According to MACE-MPA-0 (machine-learned potential), Mn<sub>3</sub>Ni<sub>4</sub>Pt [C2/m, No. 12] has an atomic volume of 13 A^3/atom. At the HSE06+D3 level, Br<sub>2</sub>HLa [P6<sub>3</sub>/mmc, No. 194] shows an atomic volume of 26 A^3/atom. At the vdW-DF2 level, H<sub>4</sub>NpY [P4/mmm, No. 123] shows an atomic volume of 13 A^3/atom. At the DFT-PBEsol level, SrScPd2Al [I-4m2] shows an atomic volume of 21 A^3/atom. According to rev-vdW-DF2, MgWO4 [C2/c] has an atomic volume of 12 A^3/atom. In experiments on MgWO4 (P2/c), the volume is 11.00 Å³/atom (diffraction). At the r2SCAN+D3(BJ) level, SbS2 [C2/m] shows an atomic volume of 24 A^3/atom. At the DFT-HSE06 level, Ga<sub>3</sub>IrScSn<sub>2</sub>Y<sub>2</sub> [Amm2, No. 38] shows an atomic volume of 21 A^3/atom. At the DFT-r2SCAN level, CCr<sub>2</sub>Sc<sub>2</sub>Si<sub>2</sub> [C2/m, No. 12] shows an atomic volume of 14 A^3/atom. At the DFT-PBEsol level, Nb<sub>3</sub>TaW<sub>5</sub> [Imm2, No. 44] shows an atomic volume of 16 A^3/atom. At the rigid-ion Morse (force field) level, zirconium titanate [P-42<sub>1</sub>m, No. 113] shows an atomic volume of 12 A^3/atom. At the DFT-HSE06 level, Y2SSeH2 [P-3m1] shows an atomic volume of 16 A^3/atom. At the DFT-PBEsol level, CrPd2Au [P4/mmm] shows an atomic volume of 15 A^3/atom.